{"formula": "CN", "sg": "Pnnm", "case": "at 16 GPa", "xc": "HSE12s", "remark": "doubtful: the k-points may have missed a band edge, or a crossing of bands", "computed VBM–CBM gap [eV]": 5.87}
{"formula": "HfFe4Pd", "sg": "F-43m", "xc": "r²SCAN", "computed VBM–CBM gap [eV]": 0.00}
{"formula": "TlCrIO6", "sg": "C2", "case": "spin-parallel state", "xc": "HSE06", "remark": "doubtful", "computed VBM–CBM gap [eV]": 1.36}
{"formula": "AgGa3As2Te2", "sg": "P-4m2", "xc": "HSE06", "computed VBM–CBM gap [eV]": 0.73}
{"formula": "TaZrSe2", "sg": "P63/mmc", "xc": "HISS", "computed VBM–CBM gap [eV]": 0.00}
{"formula": "Sr2Zn2As3", "sg": "C2/m", "case": "(001)-plane biaxial strain: -1.2%", "xc": "HSE06", "computed VBM–CBM gap [eV]": 0.66}
{"formula": "BaSrCrSnO6", "sg": "F-43m", "case": "(001)-plane biaxial strain: -3%", "xc": "HSE06", "computed VBM–CBM gap [eV]": 2.07}
{"formula": "Ba2Fe3O5", "sg": "Cmmm", "case": "cell parameters taken from Ba2Cu3O5", "xc": "PBEsol", "computed VBM–CBM gap [eV]": 0.00}
{"formula": "Ag6GeSO8", "sg": "I41/amd", "case": "(001)-plane biaxial strain: +0.5%", "xc": "MS-PBEl", "computed VBM–CBM gap [eV]": 0.00}
{"formula": "KHF2", "sg": "C2/m", "case": "cell parameters taken from TlHF2", "xc": "HSE06", "computed VBM–CBM gap [eV]": 8.16}
{"formula": "Ti4RuFe3", "sg": "I4/mmm", "case": "ordered I4/mmm structure with 42% unlike-atom pairs", "xc": "MS-PBEl", "computed VBM–CBM gap [eV]": 0.00}
{"formula": "Rh2O3(II)-type In2O3", "observed": "In2O3 (cubic, Ia-3): band gap = 2.6 eV (indirect, forbidden)", "xc": "PBE0", "computed VBM–CBM gap [eV]": 3.18}
{"formula": "Li2TlGaSe4", "sg": "I-42m", "case": "sheared by +4.5% between the [001] and [110] axes", "xc": "r2SCAN0", "computed VBM–CBM gap [eV]": 2.35}
{"formula": "Nb3SnTe6", "sg": "P6322", "xc": "HSE06", "computed VBM–CBM gap [eV]": 0.00}
{"formula": "ZrTi2W", "sg": "P4/mmm", "xc": "SCAN", "computed VBM–CBM gap [eV]": 0.00}
{"formula": "Ca2Zn4AlSn3", "sg": "C222", "xc": "LDA", "computed VBM–CBM gap [eV]": 0.00}
{"formula": "AlAsO4", "sg": "Cmcm", "xc": "sX-LDA", "computed VBM–CBM gap [eV]": 4.98}
{"formula": "CuCNSe", "sg": "P63mc", "xc": "PBEsol", "computed VBM–CBM gap [eV]": 1.82}
{"formula": "Ga7AlTe3Se5", "sg": "P3m1", "xc": "GLLB-SC", "computed VBM–CBM gap [eV]": 1.43}
{"formula": "fcc Ar", "sg": "Fm-3m", "observed": "band gap = 14.2 eV (exciton series limit in absorption and reflection)", "xc": "LDA", "computed VBM–CBM gap [eV]": 8.39}
{"formula": "NiAgCu2", "sg": "P2/m", "case": "(100)-plane biaxial strain: +1%", "xc": "HSE06", "computed VBM–CBM gap [eV]": 0.00}
{"formula": "Ga2Al2NP3", "sg": "Cm", "case": "(100)-plane biaxial strain: +1%", "xc": "HSE06", "computed VBM–CBM gap [eV]": 1.14}
{"formula": "NbS2", "sg": "P63/mmc", "case": "uniaxially strained by -3% along [11-20], zero transverse strain", "observed": "unstrained NbS2 (phase not stated): band gap = 0 eV (a metal, no gap)", "xc": "HSE06+D3(BJ)", "computed VBM–CBM gap [eV]": 0.00}
{"formula": "ordered Sc4GeNSe1.5S0.5", "sg": "C2/m", "xc": "BEEF-vdW", "computed VBM–CBM gap [eV]": 0.00}